At the r2SCAN+D4 level, (P3N3Br6)(Br2) (P1) shows a density of 3.09 g/cm³ and an energy above competing phases of 61 meV/atom.

According to r2SCAN+U, the lithium magnesium chromium oxide LiMg₆CrO₈ (#123) has a largest atomic moment of 2.46 μB, a magnetisation of 0.00 T and a lead of parallel spins over the best other order of -49 meV per magnetic atom.

At the r2SCAN+rVV10 level, K2Au2SnS4 (P-1) shows a magnetic moment of 0.00 μB per atom.

At the r2SCAN level, the manganese iron boride Mn₃Fe₂B₂ (#15) shows a magnetic moment of 1.87 μB per atom.

At the r2SCAN level, the lithium beryllium hydride LiBeH₃ (#9) shows a magnetic moment of 0.00 μB per atom.

According to r2SCAN, the silver fluoride AgF₂ (#88) has a calculated least direct gap of 1.12 eV. Experimentally, AgF2 (alpha-AgF2, Pbca) has a band gap of 2.2 eV (ceramic, spectroscopic ellipsometry).

According to r2SCAN, the lithium vanadium chloride LiV₂Cl₆ (#58) has a density of 2.91 g/cm³, an energy above competing phases of 14 meV/atom, a cohesive energy of 3.83 eV/atom and a states at Fermi level of 0.32 per eV per atom.

According to r2SCAN+rVV10, CsBaBi intermetallic (#189) has a calculated band gap of 0.54 eV.

At the HSE06 level, Al₄CO₄ (#82) shows a calculated least direct gap of 4.94 eV.

According to G0W0@r2SCAN (with r2SCAN's spin-orbit coupling added), Ba2SrWO6 (C2/m) has a calculated least direct gap by G0W0 with spin-orbit coupling of 4.81 eV and a calculated excess of the least direct gap over the band gap by G0W0 with spin-orbit coupling of 0.13 eV.

At the r2SCAN+U+V (U and V by linear response) level, CuMn2F6 (C2/m) (element: Cu) shows a band gap by r2SCAN+U+V of 3.44 eV.

According to r2SCAN+rVV10, the copper technetium bromide Cu₂TcBr₆ (#148) has a calculated least direct gap of 0.76 eV.

According to r2SCANh, the rubidium silver tantalum sulfide Rb₂AgTaS₄ (#70) has a magnetic moment of 0.00 μB per atom.

At the G0W0@r2SCAN level, YKSiSe₄ (#4) (start: r²SCAN) shows a least direct gap by G0W0 from r2SCAN of 3.88 eV and an excess of the least direct gap over the band gap by G0W0 from r2SCAN of 0.09 eV.

At the r2SCAN+U level, the manganese gallium oxide MnGaO₃ (#9) shows a largest atomic moment of 3.37 μB, a magnetisation of 0.93 T and a lead of parallel spins over the best other order of 4.3 meV per magnetic atom.

At the optB86b-vdW level, Si₂H₃ClF₄ (#160) shows a density of 1.50 g/cm³ and an energy above competing phases of 39 meV/atom.

At the r2SCAN level, ScW2Rh (P4mm) (no spin) shows a density of 13.16 g/cm³, a cohesive energy of 6.71 eV/atom and a states at Fermi level of 0.67 per eV per atom.

At the r2SCAN level, CdVF4 (P21/c) (remark: the magnetic order is undecided) shows a largest atomic moment of 2.24 μB, a magnetisation of 0.47 T and a lead of parallel spins over the best other order of 0.0 meV per magnetic atom.

According to r2SCAN, Al₃LiSb₂Te₂ (#216) has a density of 4.13 g/cm³, an energy above competing phases of 110 meV/atom and a cohesive energy of 3.20 eV/atom.

At the rev-vdW-DF2 level, the tin sulfide SnS (#129) shows a volume of 25.3 Å³ per atom. When SnS (Pnma) is measured, the volume is 24.54 Å³/atom (diffraction).

At the r2SCAN+U+rVV10 level, MnO₃H₃ (#1) shows a formation energy of -1.40 eV per atom. In the lab, MnO3H3 (amorphous) shows a formation enthalpy of -212 kcal/mol (298 K).

At the r2SCAN+rVV10 level, the barium cadmium telluride BaCdTe₂ (#62) (no spin) shows a calculated least direct gap of 1.70 eV.

According to r2SCAN, the platinum fluoride PtF₃ (#148) has a density of 7.83 g/cm³, an energy above competing phases of 26 meV/atom and a cohesive energy of 3.40 eV/atom.

According to r2SCAN+rVV10 fit to orders, Cs2NiI4 (P21/m) has a Curie-Weiss temperature by the fit to orders of -51 K.

At the PBE level, IrIn2 (Fddd) shows a formation energy of -0.15 eV per atom.

At the HSE06 level, the potassium gallium tin sulfide KGaSn₂S₆ (#1) shows a calculated band gap of 3.03 eV.

According to HSE06, Cs₂PbSe₂O₆ (#166) has a calculated band gap of 4.33 eV.

According to r2SCAN+rVV10, Mo₃W₂Te₆Cl₆ (#1) has a largest atomic moment of 1.94 μB, a magnetisation of 0.00 T and a lead of parallel spins over the best other order of -143 meV per magnetic atom.

According to r2SCAN, the potassium gadolinium oxide K₂GdO₃ (#10) has a density of 4.52 g/cm³, an energy above competing phases of 41 meV/atom and a cohesive energy of 4.67 eV/atom.

According to PBEsol, LuSr₂SbO₆ (#225) (compare: structure) has a volume in PBEsol of 13.87 Å³ per atom and a formation energy in PBEsol of -2.718 eV per atom.

According to r2SCAN+rVV10, the molybdenum technetium oxide Mo₂TcO₈ (#12) has a density of 4.77 g/cm³ and a cohesive energy of 5.72 eV/atom.

At the r2SCAN level, the lithium calcium fluoride Li₄Ca₃F₁₀ (#71) shows a bulk modulus of 62 GPa.